DFT results

crystal  symmetry  functional  magnetic moment [μB/atom]  observed
Cd3BeS4  #121  r2SCAN  0.0  -
Zr2Co12P7  #174  r2SCAN  0.4  -
Mg2PdIn  #216  r2SCAN  0.0  -
bismutocolumbite (BiNbO4)  -  r2SCAN  0.0  -
Cs3GeTe3  #15  r2SCAN  0.0  -
jeppeite (K2Ti6O13)  #12  r2SCAN+rVV10  0.0  -
ZrTe4  #124  HSE06  0.0  -
CrTa3S6  #182  r2SCAN+rVV10  0.3  saturation moment per atom 0.282 μB (single crystal, 2 K, M(H) magnetometry)
Mg2TaN3  #36  HSE06  0.0  -
KZnAs  #187  r2SCAN+rVV10  0.0  -
CuHg2InSe4  #121  r2SCAN+rVV10  0.0  -
In2BiSb  I-42d  r2SCAN+rVV10  0.0  -
Ag2InGaTe2Se2  C2  r2SCAN+rVV10  0.0  -
CuGa3As2Se2  #115  r2SCAN  0.0  -
hexagonal LiZnSb  #186  r2SCAN  0.0  -
Ag5Ga  #12  r2SCAN  0.0  -